First-principles data

Task: estimate the HSE06 result for FeBaSi3(100) surface in I4mm (film thickness 12.7 Å) (remark: doubtful: it includes the strain energy of another functional's geometry).
Answer: γ_surf -0.5 J/m²

Q: What does PET-MAD-S 1.6 (machine-learned potential) give for AgIr2Cu21 in P2/m?
A: The average volume per atom is 12 Å3/atom.

Q: What does GGA-PBEsol give for Si substituting for Al in CuAlI4 in I-4 (1 in 5)?
A: The substitutional energy is 2.4 eV.

Task: estimate the MGGAC result for a neutral oxygen-site vacancy (site 3 of 3) in Ti2LaBa2O7 in I4/mmm (24-atom simulation cell).
Answer: near-Fermi-level density of states (DOS, window half-width ≈ 0.4 eV) 0.369 states/eV per atom

Q: What does HISS give for the (10-10) surface of Sr2Ni4GeSi in P-3m1 (3.5 Å film) (remark: doubtful: it includes the strain energy of another functional's geometry)?
A: The γ_surf is 1.5 J/m².

Task: estimate the GGA-PBEsol result for Ga substituting for Sn (site 3 of 3) in AuCuSn2 in P-1 (1 in 12).
Answer: substitutional energy 0.1 eV

Task: estimate the GGA-PBEsol result for cubic niobium-tin.
Answer: average volume per atom 18 Å3/atom
Experiment gives it a volume of 18.42 Å³/atom (diffraction).

Q: What does BEEF-vdW give for ordered ZrSb0.5P0.5 in P63/mmc?
A: The near-Fermi-level density of states (DOS, window half-width ≈ 0.2 eV) is 0.263 states/eV per atom.

Task: estimate the r²SCAN+rVV10 result for Sn3Ge3Se2Te4 in P1.
Answer: calculated largest energy gap near the Fermi level 0.400 eV and calculated highest occupied to lowest unoccupied eigenvalue gap 0.400 eV

Q: What does HSE06 give for a neutral Al vacancy in Zr3IrRhNiAl3 in P3 (27-atom cell, from the pure elements) (remark: doubtful: it includes the strain energy of another functional's geometry)?
A: The formation energy is 3.1 eV.

Q: What does PBEsol+DMFT give for CoNb8(100) surface in I4/mmm (film thickness 9.6 Å)?
A: The largest local d moment surviving at long times in the paramagnet is 0.576 μ_B, the highest instantaneous on-site magnetic moment of the d electrons is 1.810 μ_B and the quasiparticle mass renormalization is 1.312.

Task: estimate the GGA-PBEsol result for IrMoNbZr in F-43m.
Answer: E_f -0.4 eV per atom

Q: What does PET-OMAD-S (machine-learned potential) give for Ti2HfGe2 in P4/mbm?
A: The E_f is -0.7 eV per atom.

Q: What does HSE06 give for AlFe3Nb2 in P63/mmc?
A: The calculated band gap Eg is 0.0 eV.

Q: What does r²SCAN+SOC give for γ-CuTi-type AgTi(101) surface (film thickness 13.5 Å) (remark: doubtful: it includes the strain energy of another functional's geometry)?
A: The γ_surf is 1.8 J/m².

Q: What does GGA-PBEsol give for Co14FeGe in P4/mmm?
A: The unit-cell edge length a is 4.916 Å and the unit-cell parameter c is 7.001 Å.